First-principles data

[HSE06 hybrid DFT] KSi2BO6 (P1): computed E_gap = 7.20 eV
[HSE06 hybrid DFT] Fr₄IBr₃ (Im3̄m, no. 229): computed E_gap = 4.78 eV
[r²SCANh] BaZnO₂ (Fd3̄m, no. 227): computed E_gap = 1.20 eV
[r2SCAN meta-GGA] LaAu (Pnma, no. 62): computed E_gap = 0.00 eV
[HSE06 hybrid DFT] dolomite CaMg(CO₃)₂ (R3̄, no. 148): computed E_gap = 7.21 eV
[r2SCAN meta-GGA] Sr₃Fe₂O₅Br₂ (I4/mmm, no. 139): computed E_gap = 1.81 eV
[HSE06 hybrid DFT] TlAcSe₂ (Fm3̄m, no. 225): computed E_gap = 1.52 eV
[r²SCAN+rVV10] CaNi3 (P63/mmc): computed E_gap = 0.00 eV; vs measured: CaNi3 (R-3m): band gap = 0 eV (a metal, no gap)
[HSEsol] Cs₂MoCl₄ (P4/mmm, no. 123): computed E_gap = 3.13 eV
[HSE06 hybrid DFT] Na₂CuSb (Cmcm, no. 63): computed E_gap = 1.01 eV
[DFT (PBE)] ZrO₂ (P4/nmm, no. 129): computed E_gap = 2.70 eV; vs measured: ZrO2 (phase not stated): band gap = 5.8 eV (indirect)
[r2SCAN meta-GGA] Sm2Mg3Os (P4/mmm) (remark: 4f levels left out): computed E_gap = 0.00 eV
[HSE06 hybrid DFT] KTl₂CrCl₆ (R3̄, no. 148): computed E_gap = 3.38 eV
[HSE06 hybrid DFT] Dy₄Te₃S₄ (C2/m, no. 12) (remark: 4f levels left out): computed E_gap = 2.11 eV
[HSE06 hybrid DFT] Tl2Hf3Se4Br6 (P-3): computed E_gap = 1.21 eV
[HSE06 hybrid DFT] MgSiSe₃ (C2/m, no. 12): computed E_gap = 2.92 eV
[r²SCANh] Li₄O(SO₄) (C2, no. 5): computed E_gap = 5.90 eV
[DD-RSH-CAM with spin-orbit coupling] Li2BaAs2 (I4/mmm): computed E_gap = 0.66 eV
[r2SCAN meta-GGA] CsTiTe₂ (C2/m, no. 12): computed E_gap = 0.00 eV
[DD-RSH-CAM with spin-orbit coupling] LiLuO₂ (I4₁/amd, no. 141): computed E_gap = 7.36 eV
[r2SCAN meta-GGA] Cu₄V₂O₉ (P1, no. 1): computed E_gap = 1.13 eV
[r²SCAN+rVV10] HgZnF₄ (I4₁/a, no. 88): computed E_gap = 2.51 eV
[HSE06 hybrid DFT] Al₃AsO₆ (P3̄, no. 147): computed E_gap = 5.43 eV
[r2SCAN meta-GGA] Gd₄Mg₂Pd₃ (Cmmm, no. 65): computed E_gap = 0.00 eV